DFT results

crystal	space group	case	method	remark	result	measured
CeIr3	#166	-0.8% uniaxial strain along [11-20]	PBEsol	doubtful: the cells may differ in a second way, such as a distortion that only some of them made, so their differences needn't come from the stated change	electronic density of states near the Fermi level (within about 0.4 eV) 1.526 states/eV per atom; strain-induced change in total energy -0.029 meV per atom; axial stress under uniaxial loading (tensile positive) -0.778 GPa	-
BaSrLa2N2O2	R3m	R3m order with 30% unlike pairs	SevenNet-l3i5 (machine-learned potential)	-	enthalpy of formation -1.92 eV/atom	-
AuGaTe2	I4/mcm	-	PBEsol	without LO-TO splitting	maximum zone-center phonon frequency (no LO-TO splitting) 194 1/cm	-
VMoF6	I4/mmm	-	HSE06	doubtful	max. atomic spin moment ms 2.572 Bohr magnetons	-
SbSe2	#12	-	r2SCAN+D3(BJ)	-	shortest Sb–X distance (X any atom) 2.599 Å	-
CaPdO3	#186	on the lattice of CaNiO3	r2SCAN	-	electron band mass 1.16 m₀	-
In3Ga5As7Sb	#6	on the lattice of In3Ga5P7Sb	r2SCAN	doubtful	k at 589 nm 0.437	-
Cu3As2O8	#2	-2.25% uniaxial strain along [100]	PBEsol	not the ground state	volume 11.8 A^3/atom	unstrained Cu3As2O8 (P21/c): volume 11.89 Å³/atom (diffraction)